{"compound": "HfTi3O8", "space_group": "P2", "system": "+2% biaxial strain in the (001) plane", "method": "r2SCAN meta-GGA", "lattice constant a [Å]": 4.733, "b lattice parameter [Å]": 5.677, "c lattice constant [Å]": 4.898, "mass density [g/cm³]": 5.679, "mean NN distance [Å]": 1.905, "shortest O–X distance (X in the first shell) [Å]": 1.871}
{"compound": "Rb2V2CrO7", "space_group": "P-42_1m", "method": "PBE+U", "lattice constant a [Å]": 9.046, "c lattice constant [Å]": 5.732}
{"compound": "GeSi2C2", "space_group": "R3m", "system": "at 4.5 GPa", "method": "rev-vdW-DF2", "lattice constant a [Å]": 2.876, "c lattice constant [Å]": 51.73, "mass density [g/cm³]": 4.110, "mean NN distance [Å]": 1.896, "shortest Si–X distance (X in the first shell) [Å]": 1.802, "longest center-to-vertex distance in the Si coordination polyhedron [Å]": 1.955}
{"compound": "cubic boron monoarsenide", "method": "DFT (PBE)", "lattice constant a [Å]": 4.820, "mass density [g/cm³]": 5.087, "mean NN distance [Å]": 2.087, "shortest B–X distance (X in the first shell) [Å]": 2.087, "longest center-to-vertex distance in the B coordination polyhedron [Å]": 2.087, "experiment": "a = 4.777 Å, density 5.22 g/cm³"}
{"compound": "GeSiO4", "space_group": "C2221", "system": "+3% biaxial strain in the (001) plane", "method": "DFT (PBEsol)", "lattice constant a [Å]": 7.272, "b lattice parameter [Å]": 7.280, "c lattice constant [Å]": 6.982, "mass density [g/cm³]": 2.960, "mean NN distance [Å]": 1.648, "shortest Ge–X distance (X in the first shell) [Å]": 1.742}
{"compound": "SiGe", "space_group": "Cm", "system": "-3% uniaxial strain along [100]", "method": "DFT (PBEsol)", "lattice constant a [Å]": 10.61, "b lattice parameter [Å]": 3.943, "c lattice constant [Å]": 13.04, "mass density [g/cm³]": 3.681, "mean NN distance [Å]": 2.359, "shortest Ge–X distance (X in the first shell) [Å]": 2.333}
{"compound": "GeSi7", "space_group": "R3m", "system": "-1.5% uniaxial strain along [0001]", "method": "DFT (PBEsol)", "lattice constant a [Å]": 3.874, "c lattice constant [Å]": 37.24, "mass density [g/cm³]": 2.772, "mean NN distance [Å]": 2.341, "shortest Si–X distance (X in the first shell) [Å]": 2.328, "longest center-to-vertex distance in the Si coordination polyhedron [Å]": 2.379}
{"compound": "Li2CdZnF6", "space_group": "R3", "method": "DFT (PBEsol)", "lattice constant a [Å]": 5.229, "c lattice constant [Å]": 14.07, "mass density [g/cm³]": 4.569, "mean NN distance [Å]": 1.974, "shortest Zn–X distance (X in the first shell) [Å]": 2.009, "longest center-to-vertex distance in the Zn coordination polyhedron [Å]": 2.085}
{"compound": "Sn2HfGeSi2N8", "space_group": "Cm", "system": "+1.6% uniaxial strain along [001]", "method": "DFT (PBEsol)", "lattice constant a [Å]": 10.34, "b lattice parameter [Å]": 6.074, "c lattice constant [Å]": 6.100, "mass density [g/cm³]": 6.983, "mean NN distance [Å]": 1.906, "shortest Hf–X distance (X in the first shell) [Å]": 2.087}
{"compound": "In6Se7", "space_group": "P2_1/m", "system": "at 6 GPa", "method": "DFT (PBEsol)", "lattice constant a [Å]": 9.117, "b lattice parameter [Å]": 3.922, "c lattice constant [Å]": 16.80, "mass density [g/cm³]": 7.002, "mean NN distance [Å]": 2.682, "average Se-site bond length (first coordination sphere) [Å]": 2.800, "experiment": "In6Se7 (P21/m): a = 9.433 Å (on the paper's own axes)"}
{"compound": "Al2GaBAs4", "space_group": "P-42m", "system": "+2.4% biaxial strain in the (001) plane", "method": "DFT (PBEsol)", "lattice constant a [Å]": 5.574, "c lattice constant [Å]": 5.368, "mass density [g/cm³]": 4.322, "mean NN distance [Å]": 2.281, "shortest B–X distance (X in the first shell) [Å]": 2.171, "longest center-to-vertex distance in the B coordination polyhedron [Å]": 2.171}
{"compound": "GeTiO3", "system": "sheet", "method": "DFT (PBEsol)", "lattice constant a [Å]": 4.980, "mean NN distance [Å]": 1.916, "distance between the outermost atomic planes [Å]": 4.054}
{"compound": "cubic ReO3", "space_group": "Pm-3m", "method": "DFT (PBEsol)", "lattice constant a [Å]": 3.768, "mass density [g/cm³]": 7.271, "mean NN distance [Å]": 1.884, "shortest O–X distance (X in the first shell) [Å]": 1.884, "longest center-to-vertex distance in the O coordination polyhedron [Å]": 1.884, "experiment": "a = 3.734 Å (simple cubic), density 7.43 g/cm³"}
{"compound": "Zr2N", "space_group": "P4_2/mnm", "system": "-4.5% biaxial strain in the (001) plane", "method": "DFT (PBEsol)", "lattice constant a [Å]": 5.130, "c lattice constant [Å]": 3.378, "mass density [g/cm³]": 7.340, "mean NN distance [Å]": 2.141, "shortest N–X distance (X in the first shell) [Å]": 2.141, "longest center-to-vertex distance in the N coordination polyhedron [Å]": 2.250}
{"compound": "ScInCd2Al2O8", "space_group": "Pm", "system": "at 3 GPa", "method": "DFT (PBE)", "lattice constant a [Å]": 5.752, "b lattice parameter [Å]": 3.309, "c lattice constant [Å]": 9.163, "mass density [g/cm³]": 5.524, "mean NN distance [Å]": 1.989, "shortest Al–X distance (X in the first shell) [Å]": 1.841}
{"compound": "LiAgCl2", "space_group": "P4/mmm", "method": "DFT (PBEsol)", "lattice constant a [Å]": 3.269, "c lattice constant [Å]": 6.630, "mass density [g/cm³]": 4.354, "mean NN distance [Å]": 2.825}
{"compound": "dinickel silicide", "space_group": "Pnma", "system": "-0.5% uniaxial strain along [001]", "method": "DFT (PBEsol)", "lattice constant a [Å]": 4.925, "b lattice parameter [Å]": 3.705, "c lattice constant [Å]": 6.973, "mass density [g/cm³]": 7.593, "mean NN distance [Å]": 2.298, "shortest Ni–X distance (X in the first shell) [Å]": 2.285, "experiment": "Ni2Si (Pnma): a = 5.001, b = 3.727, c = 7.054 Å (powder, Guinier X-ray diffraction, on the paper's own axes); unstrained Ni2Si (Pnma): density 7.2 g/cm³ (290 K)"}
{"compound": "TiMoCo2Al4", "space_group": "Pmm2", "method": "DFT (PBE)", "lattice constant a [Å]": 3.721, "b lattice parameter [Å]": 3.870, "c lattice constant [Å]": 7.899, "mass density [g/cm³]": 5.395, "mean NN distance [Å]": 2.627}
{"compound": "Cu3Ag3Sn2", "space_group": "P4mm", "system": "-1.5% biaxial strain in the (001) plane", "method": "r2SCAN meta-GGA", "lattice constant a [Å]": 3.242, "c lattice constant [Å]": 12.72, "mass density [g/cm³]": 9.336, "mean NN distance [Å]": 2.731, "shortest Sn–X distance (X in the first shell) [Å]": 2.794, "longest center-to-vertex distance in the Sn coordination polyhedron [Å]": 3.700}
{"compound": "KMoS2", "space_group": "P-1", "system": "-2% uniaxial strain along [100]", "method": "DFT (PBEsol)", "lattice constant a [Å]": 6.620, "b lattice parameter [Å]": 6.877, "c lattice constant [Å]": 7.506, "mass density [g/cm³]": 4.398, "mean NN distance [Å]": 2.537, "shortest S–X distance (X in the first shell) [Å]": 2.359}
{"compound": "RuCo2Si6", "space_group": "P-3m1", "system": "at 5 GPa", "method": "DFT (PBE)", "lattice constant a [Å]": 3.776, "c lattice constant [Å]": 9.689, "mass density [g/cm³]": 5.378, "mean NN distance [Å]": 2.293}
{"compound": "TiSiC2", "space_group": "P3m1", "method": "r2SCAN meta-GGA", "lattice constant a [Å]": 3.190, "c lattice constant [Å]": 10.62, "mass density [g/cm³]": 3.549, "mean NN distance [Å]": 1.938, "shortest Si–X distance (X in the first shell) [Å]": 1.888, "longest center-to-vertex distance in the Si coordination polyhedron [Å]": 1.937}
{"compound": "Pt", "space_group": "Fm-3m", "system": "at 15 GPa", "method": "r2SCAN meta-GGA", "lattice constant a [Å]": 3.881, "mass density [g/cm³]": 22.17, "mean NN distance [Å]": 2.744, "shortest Pt–X distance (X in the first shell) [Å]": 2.744, "longest center-to-vertex distance in the Pt coordination polyhedron [Å]": 2.744, "volume change [%]": -4.706, "experiment": "Pt (Fm-3m) at ambient pressure: density 21.4 g/cm³ (at STP); Pt (fcc, Fm-3m) at ambient pressure: a = 3.92 Å"}
{"compound": "SnPtSe4", "space_group": "C2/m", "system": "-2.4% biaxial strain in the (100) plane", "method": "PBE+D3(BJ)", "lattice constant a [Å]": 13.07, "b lattice parameter [Å]": 3.719, "c lattice constant [Å]": 6.420, "mass density [g/cm³]": 7.627, "mean NN distance [Å]": 2.549, "shortest Se–X distance (X in the first shell) [Å]": 2.519}
{"compound": "Al2B2N3As", "space_group": "R3m", "system": "at 1 GPa", "method": "PBE+D3(BJ)", "lattice constant a [Å]": 2.748, "c lattice constant [Å]": 36.91, "mass density [g/cm³]": 3.972, "mean NN distance [Å]": 1.742, "shortest As–X distance (X in the first shell) [Å]": 2.173, "longest center-to-vertex distance in the As coordination polyhedron [Å]": 2.173}
{"compound": "ZrSn3S8", "space_group": "R-3m", "system": "+1.2% uniaxial strain along [0001]", "method": "DFT (PBEsol)", "lattice constant a [Å]": 7.312, "c lattice constant [Å]": 18.11, "mass density [g/cm³]": 4.181, "mean NN distance [Å]": 2.573, "shortest Zr–X distance (X in the first shell) [Å]": 2.581, "longest center-to-vertex distance in the Zr coordination polyhedron [Å]": 2.581}
{"compound": "AsTaF8", "space_group": "Cmmm", "system": "at 1.5 GPa", "method": "PBE+D3(BJ)", "lattice constant a [Å]": 5.789, "c lattice constant [Å]": 6.770, "mass density [g/cm³]": 4.824, "mean NN distance [Å]": 1.905, "average As-site bond length (6 nearest neighbors) [Å]": 2.150}
{"compound": "TbNi5Ga", "space_group": "Pnma", "method": "DFT (PBE)", "lattice constant a [Å]": 7.862, "b lattice parameter [Å]": 4.819, "c lattice constant [Å]": 9.949}
{"compound": "CaCdMo2O8", "space_group": "I-4", "method": "DFT (PBEsol)", "lattice constant a [Å]": 5.170, "c lattice constant [Å]": 11.18, "mass density [g/cm³]": 5.248, "mean NN distance [Å]": 1.877, "shortest Cd–X distance (X in the first shell) [Å]": 2.390, "longest center-to-vertex distance in the Cd coordination polyhedron [Å]": 2.424}
{"compound": "Ag3CuAl8", "space_group": "C222", "system": "-0.8% biaxial strain in the (001) plane", "method": "r2SCAN meta-GGA", "lattice constant a [Å]": 5.092, "b lattice parameter [Å]": 8.600, "c lattice constant [Å]": 9.027, "mass density [g/cm³]": 5.066, "mean NN distance [Å]": 2.607, "shortest Ag–X distance (X in the first shell) [Å]": 2.546}
{"compound": "CrFeV2O8", "space_group": "C2/m", "method": "PBE+U", "lattice constant a [Å]": 10.04, "b lattice parameter [Å]": 9.082, "c lattice constant [Å]": 6.930, "∠(a, c) of the conventional cell [°]": 107.2}
{"compound": "CoFe", "space_group": "P-6m2", "method": "DFT (PBEsol)", "lattice constant a [Å]": 2.423, "c lattice constant [Å]": 3.862, "mass density [g/cm³]": 9.707, "mean NN distance [Å]": 2.385, "shortest distance between cobalt and a neighbouring atom [Å]": 2.385, "experiment": "CoFe (phase not stated): density 8.3 g/cm³ (Permendur, nominal 50% Co)"}